First-principles data

We ran vdW-DF-C09 on the TiGeSi(010) surface (Imm2, orthorhombic) (film thickness 8.7 Å) and found that its calculated Eg is 0.00 eV.
In experiments on BaSnO3 (Pm-3m), the band gap is 3.1 eV (perovskite). We ran hybrid DFT (HSE06) on cubic BaSnO3 (Pm-3m) and found that its calculated Eg is 2.39 eV.
When the zinc-blende TaC(110) surface (film thickness 6.8 Å) is calculated with r2SCAN+rVV10, the calculated Eg is 0.28 eV.
When a two-dimensional structure of BiSbSeTe2 (R3m, rhombohedral) (1 monolayer) is calculated with r2SCAN+D3(BJ), the calculated Eg is 1.00 eV.
We ran hybrid DFT (HSE06) on the PbFCl-type BaHCl(100) surface (film thickness 6.6 Å) and found that its calculated Eg is 4.20 eV.
When bulk BiTeI (trigonal polar layered, P3m1) is measured, the band gap is 0.36 eV (optical spectroscopy). We ran HSEsol on a sheet of BiTeI (P3m1) (3 layers) and found that its calculated Eg is 1.24 eV.
In experiments on bulk PdSe2 (distorted pyrite-type orthorhombic, Pbca), the band gap is 0.4 eV. We ran DFT (PBEsol) on the cubic PdSe2(001) surface (film thickness 9.3 Å) and found that its calculated Eg is 0.00 eV.
Experimentally, Ga4As3P (alloy, F-43m) has a band gap of 1.72 eV (film, photoluminescence). When Ga4As3P (P-43m, cubic) is calculated with GW (G0W0@PBEsol), the calculated Eg is 1.18 eV.
We ran DFT (LDA) on the (110) surface of Cd2SSe (P4/mmm) (13.8 Å film) and found that its calculated Eg is 0.00 eV.
When SiC (P63mc) is measured, the band gap is 3.3 eV (2H, 298 K, indirect, approximate). We ran HSE06@PBE on 2H-SiC (P63mc) and found that its calculated Eg is 3.20 eV.
We ran rev-vdW-DF2 on a two-dimensional structure of FeBr3 (R-3, rhombohedral) (1 monolayer) (remark: doubtful: the gap is so narrow that the bands may be crossed or inverted) and found that its calculated Eg is 0.04 eV.
In the lab, bulk AlAs (F-43m) shows a band gap of 2.15 eV (300 K). When the (11-20) surface of wurtzite AlAs (P63mc) (10.1 Å film) is calculated with DFT (PBE), the calculated Eg is 1.56 eV.
We ran rSCAN on NiAsO3 (R3m) and found that its calculated Eg is 0.00 eV.
We ran DFT (r2SCAN) on Sc3AlN4 (Pmmm) and found that its calculated Eg is 0.72 eV.
When the Li2PdAl(110) surface (F-43m, cubic) (film thickness 8.6 Å) is calculated with DFT (PBEsol), the calculated Eg is 0.00 eV.
In the lab, bulk ZrSe2 (P-3m1) shows a band gap of 1.12 eV (single crystal, optical absorption). We ran DFT (LDA) on the ZrSe2(100) surface (P21/c, monoclinic) (film thickness 19.2 Å) and found that its calculated Eg is 0.22 eV.